DFT results

PBEsol+D3(BJ) run on SiO2 (P-1), Pb substituting for Si (site 2 of 2), 1 in 12 (remark: doubtful: it includes the strain energy of another functional's geometry) finished: substitution energy E_sub = 7.32 eV
HISS run on MoRuNi, (010) film, about 8 Å thick (on the ordered crystal's own axes), with Ir for the outermost Ni finished: work function φ = 5.24 eV
GGA-PBEsol run on Hf₂RuRh (#225) finished: mean density of states in a window of roughly ±0.4 eV centred on EF = 0.729 states/eV per atom
GGA-PBEsol run on Mn₂Co₃Ni₃ (#99) (remark: doubtful) finished: lattice parameter a = 3.478 Å, c-axis length = 6.956 Å
DFT-LDA run on TaPt₂Si₃, (010) thin film, around 9 Å in thickness, indices relative to the ordered structure's axes, outermost Ta exchanged for Hf finished: work function φ = 3.84 eV
MACE-MPA-0 (machine-learned potential) run on MoPt₃ (#194) finished: bulk modulus K = 269 GPa
PET-MAD-S 1.6 (machine-learned potential) run on PtCu3Zn (C2/m) finished: GH = 49.65 GPa, Hill-averaged Young's modulus = 133.8 GPa, Voigt-Reuss-Hill Poisson ratio ν_VRH = 0.347, polycrystalline longitudinal sound velocity = 4.245 km s⁻¹, polycrystalline shear wave velocity = 2.055 km s⁻¹, Debye temperature (elastic) = 294.4 K
DFT-LDA run on AgP3O8 (C2/m), (110) surface, 12.3 Å film (remark: doubtful: it includes the strain energy of another functional's geometry) finished: specific surface energy = 1.57 J/m²
GGA-PBEsol run on Ru₂PtNiAl₄(112̄0) (#166), film thickness 10.5 Å finished: work function φ = 4.94 eV
HISS run on scheelite-type CaMoO₄ (#88) finished: calculated widest gap in the density of states around EF = 5.598 eV, calculated E_LUMO − E_HOMO = 5.598 eV; vs experiment: band gap = 4.5 eV (tetragonal scheelite, single crystal, optical absorption)
HSE06 hybrid DFT run on LaAu₂AgAl₂(101̄0) (#164), film thickness 11.5 Å finished: work function φ = 4.31 eV
GGA-PBEsol run on K₄Li₂AlGaP₄ (#23) finished: mean nearest-neighbour (NN) distance of gallium for a coordination number of 4 = 2.435 Å
r2SCAN meta-GGA run on ZrAu2Al (Fm-3m), (110) surface, 7.0 Å film finished: mean nearest-neighbor separation = 2.821 Å, slab thickness between the outermost nuclei = 4.683 Å, shortest nearest-neighbor distance = 2.815 Å
r2SCAN meta-GGA run on KSr2RuO5 (Immm), (010) surface, 12.2 Å film (remark: not the ground state) finished: specific surface energy = 1.04 J/m²
GGA-PBEsol run on Sc₂TaNbO₈ (#71) finished: bulk modulus K = 201 GPa
r²SCAN+SOC run on Sc2NbZn (P4/mmm), (110) surface, 6.5 Å film finished: work function φ = 3.54 eV
r²SCAN+SOC run on pyrite-type Ir₃Te₈ (#148), Se on the Te site (4-fold site), 1-in-32 replacement finished: mean density of states in a window of roughly ±0.4 eV centred on EF = 0.324 states/eV per atom
PET-OMat-S+D3(BJ) (machine-learned potential) run on double perovskite Ba₂YSbO₆ (#225), Hf on the Y site, 1-in-4 replacement finished: substitution energy E_sub = -0.06 eV
r²SCAN+D3(BJ) run on VMo₂TaS₈ (#156) (remark: doubtful) finished: mean density of states in a window of roughly ±0.4 eV centred on EF = 0.234 states/eV per atom, DOS spin polarization near EF = -14.15 %
rVV10 run on monoclinic As₂Te₃, Ta on the As site (6-fold site), 1-in-12 replacement (remark: doubtful) finished: total spin moment ms of the cell = 0.243 μ_B, maximum site-projected spin moment = 0.114 μ_B
PET-OMat-S (machine-learned potential) run on Pt₂NiPd₅Ge₄Si₄ (#107) finished: GH = 40.35 GPa, Hill-averaged Young's modulus = 110.4 GPa, ω_max(Γ) of the simulation cell = 377.8 cm⁻¹, ΔH_mix relative to PtNi₃Ge₂Si₂ (Pmm2) and PtPd₃Ge₂Si₂ (Pmm2) = 12.48 meV per atom, Voigt-Reuss-Hill Poisson ratio ν_VRH = 0.368, polycrystalline longitudinal sound velocity = 4.500 km s⁻¹
HSE12 run on Cd₂Zn₃Se₅ (#160), neutral Se vacancy (site 4 of 5), supercell of 40 atoms finished: calculated widest gap in the density of states around EF = 2.022 eV, calculated E_LUMO − E_HOMO = 2.022 eV
EAM (force field) run on Ti2Au (I4/mmm), (001) surface, 11.1 Å film finished: specific surface energy = 1.41 J/m²
BLYP run on Ba5Ta4O15 (P-3m1), Y substituting for Ba (site 1 of 3), 1 in 5 (remark: doubtful) finished: total spin moment ms of the cell = 0.220 μ_B, maximum site-projected spin moment = 0.073 μ_B